DFT-PBE predicts that Ca5Co2Hg (space group #140) has an average volume per atom of 27.5 Å³/atom.

r2SCAN+rVV10 predicts that PbTiO2Te (space group #107) has an average volume per atom of 17.5 Å³/atom.

MACE-MPA-0 (machine-learned potential) predicts that TaVO5 (space group #6) (at 3 gigapascals) has an average volume per atom of 12.8 Å³/atom. Experiment gives TaVO5 (Pnma) at ambient pressure a volume of 16.19 Å³/atom (diffraction).

DFT (LDA) predicts that BeAl (space group #187) (at 16 gigapascals) has an average volume per atom of 10.8 Å³/atom.

MACE-MPA-0 (machine-learned potential) predicts that Sr3V2O8 (space group R-3m) (+2.4% uniaxial strain along [0001]) has an average volume per atom of 14.8 Å³/atom. As measured, unstrained Sr3V2O8 (R-3m) has a volume of 14.10 Å³/atom (diffraction).

PET-OMAD-S (machine-learned potential) gives SbTe (space group P63/mmc) (started as NiAs type) an average volume per atom of 29.2 Å³/atom.

DFT (LDA) predicts that Al2B4N3Sb3 (space group Amm2) has an average volume per atom of 15.6 Å³/atom.

PET-OMat-S (machine-learned potential) predicts that BaCd2S3 (space group #65) (at 1 gigapascals) has an average volume per atom of 28.0 Å³/atom.

MACE-MPA-0 (machine-learned potential) predicts that Ce3Ga (space group Pm-3m) (at 2 GPa) has an average volume per atom of 24.3 Å³/atom.

PBE+D3(BJ) predicts that SbGaSe2Te (space group R3m) has an average volume per atom of 25.6 Å³/atom.

DFT-PBEsol gives ZrGe3O8 (space group #6) an average volume per atom of 13.5 Å³/atom.

PBE+D3(BJ) gives BaCd2P2 (space group #164) an average volume per atom of 25.4 Å³/atom.

DFT-r2SCAN predicts that Be4Te3Se (space group #215) has an average volume per atom of 21.3 Å³/atom.

PET-OMat-S (machine-learned potential) predicts that hedenbergite (CaFeSi2O6) (biaxially strained by +2% in the (100) plane) has an average volume per atom of 12.1 Å³/atom. In the lab, unstrained CaFeSi2O6 (C2/c) shows a volume of 11.27 Å³/atom (297 K, diffraction).

DFT-PBEsol predicts that InGa3N4 (space group #8) (biaxially strained by +1.5% in the (100) plane) has an average volume per atom of 12.6 Å³/atom.

MACE-MPA-0 (machine-learned potential) gives LaYAl2O6 (space group #155) (biaxially strained by +0.5% in the (0001) plane) an average volume per atom of 10.9 Å³/atom.

DFT-PBEsol gives chalcopyrite copper thiogallate an average volume per atom of 18.6 Å³/atom. In experiments on CuGaS2 (I-42d), the volume is 18.75 Å³/atom (diffraction).

DFT-PBE gives TiTa5Pt6 (space group P2/m) (at 12 GPa) an average volume per atom of 15.6 Å³/atom.

SevenNet-0 (machine-learned potential) gives MgZnO2 (space group P3m1) an average volume per atom of 12.3 Å³/atom.

PET-OMat-S (machine-learned potential) predicts that TiMo (space group R-3m) has an average volume per atom of 16.3 Å³/atom.

PET-MAD-S 1.6 (machine-learned potential) gives VWN2 (space group #25) an average volume per atom of 9.4 Å³/atom.

DFT-r2SCAN gives Cd3BeS3Se (space group #160) an average volume per atom of 23.0 Å³/atom.

DFT (LDA) predicts that Fe2CoPtB2 (space group #42) has an average volume per atom of 9.3 Å³/atom.

PET-MAD-S 1.6 (machine-learned potential) gives ZnSiPBi (space group #160) an average volume per atom of 24.5 Å³/atom.